MnGe (P6/mmm), on the lattice of MnSn by PBEsol -> density of states within about 0.2 eV of the Fermi level 0.517 states/eV per atom, spin polarisation near the Fermi level -32.21 %, largest spin moment on one atom 2.457 μB [observed: unstrained MnGe (B20, P213): ordered moment 1.81 μB (for Mn, neutron powder diffraction)]
ordered Ta₀.₅Nb₀.₅Pt (No. 12) by r2SCAN -> density of states within about 0.2 eV of the Fermi level 0.770 states/eV per atom
WNi₃ (No. 194) by AM05 -> density of states within about 0.2 eV of the Fermi level 0.947 states/eV per atom, energy relative to the I4/mmm structure 45.85 meV/atom
Ti3Se (Cmcm) by optB88-vdW -> density of states within about 0.2 eV of the Fermi level 0.820 states/eV per atom
VFeCoGa (No. 216) by TASK (remark: doubtful) -> density of states within about 0.2 eV of the Fermi level 0.826 states/eV per atom, mean Fermi velocity 2.468 10⁵ m/s, spin polarisation near the Fermi level -28.43 %, largest spin moment on one atom 2.341 μB
ordered SrGa₁.₅Al₂.₅ (No. 115) by GAM -> density of states within about 0.2 eV of the Fermi level 0.395 states/eV per atom
Y₂Ir₃Zn (No. 166) by N12 -> density of states within about 0.2 eV of the Fermi level 0.693 states/eV per atom
In₂SnBi₂ (No. 12), +1% isotropic strain within the (100) plane by HSE06 (remark: doubtful) -> density of states within about 0.2 eV of the Fermi level 0.383 states/eV per atom